Crystal  Space group  Case  Functional  Result  observed
tetragonal BaO2  I4/mmm  -  r2SCAN meta-GGA  a-axis length 3.810 Å; unit-cell parameter c 6.858 Å; crystal density 5.648 g/cm³; mean nearest-neighbour distance 1.883 Å; shortest nearest-neighbor distance 1.480 Å  a = 3.802, c = 6.779 Å (diffraction), density = 5.43 g/cm³ (tetragonal)
TaTiAl8  P2/m  point defect Ga_Al (site 1 of 4), 1 out of 32  DFT (PBE)  a-axis length 5.128 Å; lattice constant b 2.945 Å; unit-cell parameter c 11.27 Å; ⟨d⟩ from the doped site to its 12 NNs 2.893 Å; relative variation of the volume per atom 0.013 %  -
TaMoN  P4/nmm  -  r2SCAN meta-GGA  a-axis length 3.082 Å; unit-cell parameter c 7.828 Å  a = 3.081, c = 7.8 Å (Z phase, filled θ-CuTi type)
PtHgSn  F-43m  -  DFT (PBEsol)  a-axis length 6.409 Å; crystal density 12.98 g/cm³; mean nearest-neighbour distance 2.775 Å; shortest nearest-neighbor distance 2.775 Å  -
LiAlH4  P-43m  point defect Co_Al, 1 out of 8  DFT (PBEsol)  a-axis length 4.006 Å; ⟨d⟩ from the doped site to its 4 NNs 1.541 Å; relative variation of the volume per atom -1.563 %  -
Li2ScAg2  C2/m  -  DFT (PBEsol)  a-axis length 8.974 Å; lattice constant b 4.096 Å; unit-cell parameter c 6.228 Å  -
MnCoPd2  Pmmm  -  DFT (PBE)  a-axis length 2.771 Å; lattice constant b 3.722 Å; unit-cell parameter c 5.465 Å; crystal density 9.627 g/cm³; mean nearest-neighbour distance 2.680 Å; shortest nearest-neighbor distance 2.668 Å  -
InGaSe2  R3m  -  PBE+D3(BJ)  a-axis length 3.896 Å; unit-cell parameter c 24.38 Å; crystal density 5.323 g/cm³; mean nearest-neighbour distance 2.571 Å; average spacing between adjacent layers 8.127 Å  -
BeNi  Pm-3m  -  DFT (PBEsol)  a-axis length 2.584 Å; crystal density 6.518 g/cm³; mean nearest-neighbour distance 2.238 Å; shortest nearest-neighbor distance 2.238 Å  a = 2.603 Å (B2 (CsCl type)), density = 6.252 g/cm³ (X-ray density)
Ca3Ag3P2As  P31m  -  DFT (PBEsol)  a-axis length 6.986 Å; unit-cell parameter c 4.193 Å  -
karrooite (MgTi2O5)  Cmcm  -  DFT (PBE)  a-axis length 3.753 Å; lattice constant b 9.816 Å; unit-cell parameter c 10.12 Å; crystal density 3.562 g/cm³; mean nearest-neighbour distance 1.899 Å; shortest nearest-neighbor distance 1.811 Å  a = 3.745, b = 9.749, c = 9.991 Å (powder XRD, on the paper's own axes), density = 3.58 g/cm³
In3Al2P4As  Cm  -  r2SCAN meta-GGA  a-axis length 13.47 Å; lattice constant b 4.073 Å; unit-cell parameter c 9.996 Å  -